Simulation summary

Compound, Space group, System, Method, Result, measured
Li₂V₂O₉S, P3̄, no spin, r2SCAN+U, formation energy -2.13 eV atom⁻¹, -
AcPTe, P2₁/m, -, HSE, volume per atom 30.9 Å^3/atom, -
Cr₃BC, Cmcm, -, r²SCAN, density 6.43 g/cm^3, -
BaCu2O3, Cmmm, -, "the learned potential PET-MAD, at its own relaxed structure and not DFT's", V_0 (MLIP-relaxed structure) 14.89 Å^3/atom; MLIP formation energy (MLIP-relaxed structures) -1.474 eV atom⁻¹; machine-learned force field energy above the hull of competing phases at MLFF-optimised geometries 20 meV per atom, -
RbCaF3, Pm-3m, -, r²SCAN, density 3.45 g/cm^3; formation energy with respect to competing phases -8 meV per atom; E_coh 4.80 eV atom⁻¹, "density 3.429 g/cm³ (cubic perovskite, 298 K, X-ray density)"
KLuS2, R-3m, -, r2SCAN+rVV10, density 4.76 g/cm^3; formation energy with respect to competing phases -195 meV per atom; E_coh 5.07 eV atom⁻¹, -
K2Ni3O4, R-3m, -, r²SCAN, formation energy -1.25 eV atom⁻¹, -
Th₂Te (thorium telluride), P4/nmm, -, r2SCAN+rVV10, magnetic moment per atom 0.00 Bohr magnetons per atom, -
Pb2MnSiO6, P21, -, r2SCAN+U, volume per atom 15.7 Å^3/atom, -
Ag₂V₄O₁₁ (silver vanadium oxide), Cm, -, r²SCAN, volume per atom 13.3 Å^3/atom, Ag2V4O11 (C2/m): volume 12.13 Å³/atom (diffraction)
Cs₂GeF₆, Fm3̄m, -, HSE, calculated minimum vertical gap between the valence and conduction bands 8.75 eV, -
Mn3ScAl4O12, Im-3, -, r2SCAN+U, incompressibility 232 GPa, -
K₂BiCl₆ (potassium bismuth chloride), P2₁/c, no spin, r²SCAN, volume per atom 30.2 Å^3/atom, -
SiN2, Pa-3, -, r²SCAN, formation energy -0.63 eV atom⁻¹, -
intermetallic LiPt₇, Fm3̄m, -, r²SCAN, density 19.25 g/cm^3; formation energy with respect to competing phases -44 meV per atom; E_coh 5.44 eV atom⁻¹; DOS(E_F) 1.09 per eV per atom, -
TlTeF₅, P1, -, r²SCAN, formation energy -2.21 eV atom⁻¹, -
K₂NiS₂ (potassium nickel sulfide), Immm, -, r2SCAN+rVV10, magnetic moment per atom 0.00 Bohr magnetons per atom, -
VO (vanadium oxide), Pmmn, -, HSE06+D3, formation energy -2.46 eV atom⁻¹, "VO (face-centred cubic, Fm-3m): formation enthalpy -2.238 eV/atom (298 K)"
RbSiF5, I4/mmm, -, HSE, calculated minimum vertical gap between the valence and conduction bands 9.13 eV, -
Bi7Te4S3, R3m, -, r²SCAN, magnetic moment per atom 0.00 Bohr magnetons per atom, -
RbPF₆, R3̄, -, HSE, calculated minimum vertical gap between the valence and conduction bands 10.02 eV, -
BiAuBr6, C2/c, -, r2SCAN+rVV10, formation energy with respect to competing phases -11 meV per atom, -
Y₂CuTiO₆ (yttrium copper titanium oxide), P2₁/c, -, r2SCAN+U, density 5.59 g/cm^3; formation energy with respect to competing phases 37 meV per atom, -
Ag₂ZnHfTe₄ (silver zinc hafnium telluride), P4̄2m, -, HSE06 under pressure (with r2SCAN's cells and pressures), HSE06 hydrostatic gap deformation potential ∂E_g/∂ln V 1.26 eV; volume deformation potential a_V of the smallest direct HSE06 gap 0.40 eV, -
MoP (molybdenum phosphide), I4₁md, -, r²SCAN, formation energy -0.66 eV atom⁻¹, -
α-B2O3, P3121, temperature: 1200, "PET-MAD corrected by r2SCAN, by classical dynamics at 300 K", α_L(300 K) from MD with a DFT-corrected MLIP 17.5 ×10⁻⁶ K⁻¹, -
Nb₅SiB₄, Pmmn, -, GGA-PBE, volume per atom 12.3 Å^3/atom, -
Cs₁₃Bi₃F₄ (cesium bismuth fluoride), Im3̄m, -, r²SCAN, incompressibility 12 GPa, -
Na₃MgNbO₅ (sodium magnesium niobium oxide), P1̄, -, "a learned potential, on a structure that the potential relaxed and DFT didn't", "volume after relaxation with a machine-learning interatomic potential instead of DFT 11.28 Å^3/atom; E_f (MLIP energy and geometry, not DFT-relaxed) -2.547 eV atom⁻¹; ML-potential decomposition energy (negative if stable, structure relaxed by the potential and not by DFT) 40 meV per atom", -
KUCu2P2, P-3m1, -, GGA-PBE, volume per atom 20.5 Å^3/atom, -
BaPbZr2O6, P4/mmm, -, r²SCAN, calculated VBM–CBM gap 3.80 eV, -
Cs2SiP2, Ibam, -, HSE, calculated minimum vertical gap between the valence and conduction bands 2.36 eV, -